DFT results

Crystal & Space group & Case & Functional & Remark & Result & experiment \\
\hline
AuHO$_{2}$ & #58 & at a pressure of 10 GPa & SCAN & - & average DOS within approximately ±0.2 eV of the Fermi level 0.374 states/eV per atom & - \\
CSn$_{2}$Te$_{6}$ & #21 & at a pressure of 2 GPa & PBE & - & maximum distance from Te to its first-shell neighbors 2.808 Å; volume strain ε$_{V}$ -9.458 % & - \\
Fe2Ni & C2/m & -0.5% biaxial strain in the (001) plane & MACE-MPA-0 (machine-learned potential) & - & strain energy per atom 0.283 meV per atom; mean in-plane stress σ$_{∥}$ (positive = tensile) -0.794 GPa & - \\
zirconium disulfide & #164 & - & PET-MAD-S 1.6+D3(BJ) (machine-learned potential) & - & atomic volume 22.7 Å^3/atom & - \\
Hf$_{2}$LaZr & #25 & - & PBEsol & - & mass density 10.06 g/cm³; average distance from each atom to its closest neighbor 3.095 Å; lattice parameter a 3.177 Å; cell length b 5.266 Å; unit-cell parameter c 5.793 Å; average distance from the La site to its 12 nearest neighbors 3.282 Å & - \\
OP$_{2}$Si$_{2}$ & #139 & - & PBE & - & formation energy from the elements -0.67 eV per atom & - \\
PZO & #99 & (100) in-plane biaxial strain of +1.2% & PBEsol & - & atomic volume 14.6 Å^3/atom & unstrained PbZrO3 (Pbam): volume = 14.25 Å³/atom (300 K, diffraction) \\
ordered Sn$_{0.25}$Ge$_{0.25}$Si$_{0.5}$O$_{2}$ & #47 & uniaxially strained by +1.5% along [010] & revPBE+D3(BJ) & - & hole effective mass (harmonic mean over directions) 1.502 m_e & - \\
FePt2Li & P4/mmm & - & PBEsol & not the ground state & bulk elastic modulus 177 GPa & - \\
AsGa$_{2}$N & #156 & - & PBE & - & atomic volume 17.6 Å^3/atom & - \\
Hf4N3 & I4/mmm & -1.5% uniaxial strain along [001] & PBEsol & - & atomic volume 12.9 Å^3/atom & - \\
Br$_{2}$ClGe$_{3}$I$_{6}$Rb$_{3}$ & #8 & (001) in-plane biaxial strain of -1.5% & PBE & - & calculated band gap 0.44 eV & - \\